DFT results

Calculations on Pd3Ag [I4/mmm] with r2SCAN yield a DOS near EF (about ±0.2 eV) of 1.167 states/eV per atom and a mean Fermi velocity ⟨vF⟩ of 2.752 10⁵ m/s.
With r2SCAN+rVV10, we obtain for an atomically thin sheet of monoclinic BiSbS3 [#8] (1 layer) an energy of cleavage of 0.24 J/m².
With PBE+D3, we obtain for the (010) surface of In2GaPAs2 [Imm2] (6.2 Å film) an ionization potential (IP) of 4.74 eV.
With PET-OMat-S (machine-learned potential), we obtain for orthorhombic Al4PAs2Sb [#65] a Hill shear modulus of 32.14 GPa, an isotropic Young's modulus in the Voigt–Reuss–Hill (VRH) scheme of 84.52 GPa, a maximum zone-centre phonon frequency ω_max of the modelled cell of 316.2 cm^-1, a ν_VRH of 0.315, a longitudinal wave velocity of the polycrystalline aggregate of 5.188 km s⁻¹ and a transverse sound velocity vt of the polycrystalline aggregate of 2.696 km s⁻¹.
With HSE06, we obtain for the (001) surface of SnGeSi [C2/m] (10.6 Å film, hydrogen-capped) a theoretical minimum vertical band gap of 1.596 eV.
With PBEsol, we obtain for trigonal Al6SbAs5 [#157] a static dielectric constant κ of 12.0.
Calculations on SnGeSi8 [P1] with PBEsol yield a density ρ of 3.219 g/cm³, a ⟨dNN⟩ of 2.379 Å, an a of 5.563 Å, a unit-cell edge length b of 6.804 Å, a unit cell dimension c of 6.806 Å and a mean interatomic distance between germanium and its 4 nearest neighbouring atoms of 2.404 Å.
Calculations on the (100) surface of TiPdSi2 [Pmn21] (7.8 Å film) with PBE yield a specific surface energy of 1.12 J/m².
With LDA, we obtain for hexagonal SnWS2Se2 [#187] (remark: doubtful: the cell and its end members may not have kept one structure) a ΔH_mix relative to WSSe (P-6m2) and SnSSe (P-6m2) of 117.8 meV/atom.
Calculations on a neutral H interstitial in chalcopyrite LiInTe2 [I-42d] (32-atom cell, from the pure elements) with PBEsol yield a formation energy E_f of 1.65 eV.
Calculations on tetragonal Ba2CaWO6 (barium calcium tungstate) [#87] with HSE06 yield a theoretical width of the largest electronic gap close to EF of 4.412 eV and a theoretical HOMO-LUMO energy gap ΔEHL of 4.412 eV. As measured, Ba2CaWO6 (I4/m) has a band gap of 3.6 eV (powder, diffuse reflectance).
With MS2, we obtain for the (10-10) wurtzite aluminum nitride surface (5.4 Å film) a theoretical minimum vertical band gap of 2.854 eV. Measurements on bulk AlN (P63mc) find a band gap of 5.9 eV.
Calculations on the (0001) α-aluminum oxide surface (4.4 Å film) with r2SCAN+D4 yield a theoretical band gap of 4.05 eV. In the lab, bulk Al2O3 (α, R-3c) shows a band gap of 8.7 eV (single crystal).
Calculations on an atomically thin sheet of CdI2-type tin(IV) selenide (1 layer) with PBE+rVV10L (remark: doubtful: it includes the strain energy of another functional's geometry) yield a ΔEf of -0.30 eV/atom.
With PBE+D3(BJ), we obtain for wurtzite gallium(III) phosphide a theoretical band gap of 1.34 eV. Experiment gives GaP (P63mc) a band gap of 2.19 eV (nanostructure, film, 10 K, photoluminescence excitation).
With r2SCAN, we obtain for the (11-20) trigonal SnSi3 surface [#156] (8.1 Å film, hydrogen-capped) an ionization potential (IP) of 4.92 eV.
Calculations on an atomically thin sheet of hexagonal InTe (indium monotelluride) [#194] (2 layers) with PBE+D3 yield an ionization potential (IP) of 4.99 eV.
Calculations on a neutral N interstitial in Ge3N4 [I-43d] (28-atom cell) with PBE yield a maximum change in position of a host atom of 0.958 Å.
With PBEsol, we obtain for the (100) orthorhombic BaSrBi surface [#44] (5.1 Å film) a specific surface energy of 0.35 J/m².
With PBE+D3(BJ), we obtain for an atomically thin sheet of 2H-WSSe (3 layers) a ⟨dNN⟩ of 2.454 Å, a geometric thickness (center to center of the outermost atoms) of 15.77 Å and an average spacing between neighboring layers of 6.253 Å.
With PBE+D3, we obtain for a (100)-oriented surface of tetragonal CsPbBr3 (cesium lead tribromide) [#140] (12.2 Å film) (remark: doubtful: it includes the strain energy of another functional's geometry) a specific surface energy of 0.25 J/m².
Calculations on a neutral Sn vacancy (V_Sn) (site 4 of 4) in a sheet of Sn4SSe7 (36-atom cell) with PBE yield a theoretical width of the largest electronic gap close to EF of 0.544 eV and a theoretical HOMO-LUMO energy gap ΔEHL of 0.000 eV.
Calculations on an atomically thin sheet of hexagonal MoPBr [#186] (1 layer) with HSE03 (remark: doubtful: the step to a band edge, which was taken from another method's bands, may not hold here) yield an electron affinity of 5.77 eV.
With r2SCAN, we obtain for the (100) surface of Sn3Se2Te [Immm] (4.4 Å film) a specific surface energy of 0.14 J/m².
Calculations on monoclinic HfSi2N4 [#9] with HSE06@PBE yield a theoretical width of the largest electronic gap close to EF of 3.143 eV and a theoretical HOMO-LUMO energy gap ΔEHL of 3.143 eV.
With PBE, we obtain for Tl replacing Si (Tl_Si) in trigonal SiGe11 [#156] (1 in 4) (remark: doubtful) a substitution energy of 1.21 eV.
Calculations on the (110) orthorhombic Si3Ge2C3 surface [#42] (7.1 Å film) with vdW-DF-cx yield a theoretical band gap of 0.00 eV.
With HSE06, we obtain for Sb replacing As (Sb_As) in orthorhombic In2PAs [#31] (1 in 8) a theoretical width of the largest electronic gap close to EF of 0.877 eV and a theoretical HOMO-LUMO energy gap ΔEHL of 0.877 eV.
Calculations on the (10-10) wurtzite germanium carbide surface [#186] (16.9 Å film, hydrogen-capped) with PBE yield a film thickness t between the outermost non-hydrogen atom centers of 14.97 Å and a smallest separation between two non-hydrogen atoms of 1.978 Å.
Calculations on the (010) monoclinic CsGaSe3 surface [#14] (12.8 Å film) with PBEsol yield a ⟨dNN⟩ of 2.629 Å, a vertical distance between the film's topmost and bottommost nuclei of 11.10 Å and a closest atom–atom distance of 2.377 Å.
Calculations on an atomically thin sheet of monoclinic Hf2ZrS2Se4 [#8] (1 layer) with TPSS yield a hole conductivity effective mass (directional harmonic mean) of 0.207 mₑ.
With PBE, we obtain for orthorhombic LiHS (lithium hydrogen sulfide) [#26] a theoretical width of the largest electronic gap close to EF of 3.543 eV and a theoretical HOMO-LUMO energy gap ΔEHL of 3.543 eV.